{"compound": "Ga12Si36C36AsN11", "space_group": "Cm", "method": "r2SCAN", "energy of formation [eV per atom]": -0.34}
{"compound": "FeIrO4", "space_group": "I4_1md", "method": "r2SCAN+rVV10", "energy of formation [eV per atom]": -1.22}
{"compound": "AlIr2O6", "space_group": "P321", "method": "r2SCAN", "energy of formation [eV per atom]": -1.51}
{"compound": "PdCu6", "space_group": "R-3m", "method": "r2SCAN-L", "energy of formation [eV per atom]": -0.01}
{"compound": "Ca2Ga3Ge", "space_group": "Pmm2", "method": "r2SCAN+rVV10", "energy of formation [eV per atom]": -0.61}
{"compound": "Ni3Ir7", "space_group": "C2/m", "method": "r2SCAN", "energy of formation [eV per atom]": 0.06}
{"compound": "ScZrRu2", "space_group": "Fm-3m", "method": "r2SCAN", "energy of formation [eV per atom]": -0.71}
{"compound": "Ta2VO6", "space_group": "P4_2/mnm", "method": "r2SCAN+U", "energy of formation [eV per atom]": -3.03}
{"compound": "Ca8Mg8GeO4(AsO4)7F8", "space_group": "C2", "method": "r2SCANh", "energy of formation [eV per atom]": -2.72}
{"compound": "NaOCN (sodium cyanate)", "space_group": "R3m", "method": "r2SCAN", "energy of formation [eV per atom]": -1.04, "observed": "formation enthalpy = -405 kJ/mol, or -1.05 eV/atom (298.15 K, critically evaluated thermochemical data)"}
{"compound": "Bi3Cd5O12", "space_group": "R-3", "method": "r2SCAN", "energy of formation [eV per atom]": -1.07}
{"compound": "Na2ReO3", "space_group": "P6_3/mcm", "method": "r2SCAN+rVV10", "energy of formation [eV per atom]": -1.86}